SevenNet-l3i5 (machine-learned potential) predicts that Fe2Ni3Au (space group P4/mmm, no. 123) has a bulk modulus of 191 GPa.
PET-OMAD-S (machine-learned potential) predicts that NbAu2Ag (space group P4/mmm, no. 123) has a bulk modulus of 149 GPa.
SevenNet-l3i5 (machine-learned potential) predicts that TiTaNb2 (space group Pmmm) has a bulk modulus of 160 GPa.
MACE-MPA-0 (machine-learned potential) gives AlInO2 (space group I4mm, no. 107) a bulk modulus of 99 GPa.
DFT-PBEsol gives SrLa2Hg3 (space group P4/mmm, no. 123) a bulk modulus of 47 GPa.
DFT (r2SCAN) predicts that RbBrCl2 (space group R-3m, no. 166) has a bulk modulus of 14 GPa.
PET-OMat-S (machine-learned potential) gives Ca3PbS4 (space group P4/mmm, no. 123) a bulk modulus of 55 GPa.
DFT-PBEsol gives Y2SiSe (space group I41/amd) a bulk modulus of 77 GPa.
DFT-PBEsol gives Sr2AuCu (space group Fm-3m, no. 225) a bulk modulus of 40 GPa.
DFT-PBEsol predicts that Sr3Y2Ag2O5Se2 (space group I4/mmm, no. 139) has a bulk modulus of 83 GPa.
DFT-PBEsol predicts that Cu5Si (space group Cmmm, no. 65) has a bulk modulus of 169 GPa.
SevenNet-0 (machine-learned potential) predicts that TiMo2RuN4 (space group P-3m1, no. 164) (remark: doubtful: the cell is unstable against strain in DFT) has a bulk modulus of 360 GPa.
SevenNet-l3i5 (machine-learned potential) gives LaGaOTe2 (space group Pca21) a bulk modulus of 39 GPa.
DFT-PBEsol predicts that CdZn3O4 (space group P-43m, no. 215) has a bulk modulus of 134 GPa.
SevenNet-0 (machine-learned potential) predicts that TiWSi2 (space group Pmn2_1, no. 31) has a bulk modulus of 180 GPa.
MACE-MPA-0 (machine-learned potential) gives BaPbPtO3 (space group C2/m, no. 12) a bulk modulus of 69 GPa.
DFT (LDA) gives RbCsSc2Te4 (space group P-6m2, no. 187) a bulk modulus of 36 GPa.
DFT-PBEsol predicts that Hf3Rh2Cu (space group P4/mmm, no. 123) has a bulk modulus of 174 GPa.
DFT (LDA) gives BaTe3 (space group Cmcm) a bulk modulus of 19 GPa.
MACE-MPA-0 (machine-learned potential) predicts that HfZrCo2Zn (space group Imm2, no. 44) has a bulk modulus of 144 GPa.
DFT-PBEsol gives InAlSn2 (space group P4/mmm, no. 123) a bulk modulus of 51 GPa.
SevenNet-0 (machine-learned potential) gives LiTa3O8 (space group Cm) a bulk modulus of 109 GPa.
DFT-PBEsol predicts that Al2CTe (space group P-4m2, no. 115) has a bulk modulus of 93 GPa.
DFT-PBEsol predicts that Ti2NiB2 (space group Cmmm, no. 65) has a bulk modulus of 219 GPa.
DFT-PBEsol gives InAuSb2 (space group Cmmm, no. 65) a bulk modulus of 53 GPa.
DFT-PBEsol gives Sc2InYN4 (space group R3m, no. 160) a bulk modulus of 191 GPa.
hybrid DFT (HSE06) gives RhPdAs (space group P4/nmm, no. 129) a bulk modulus of 171 GPa.
PET-MAD-S 1.6 (machine-learned potential) predicts that Be3CdSe2Te2 (space group R3m) has a bulk modulus of 56 GPa.
MACE-MPA-0 (machine-learned potential) predicts that B2CS (space group I-42d, no. 122) has a bulk modulus of 202 GPa.
PET-OMAD-S (machine-learned potential) predicts that ScAgSe2 (space group P-42_1m, no. 113) has a bulk modulus of 62 GPa.
DFT-PBEsol gives Hf2TiV3In2C2 (space group Fmmm) a bulk modulus of 174 GPa.
PET-OMAD-S (machine-learned potential) predicts that sperrylite (PtAs2) has a bulk modulus of 143 GPa. In the lab, it shows a bulk modulus of 220 GPa (high-pressure equation of state).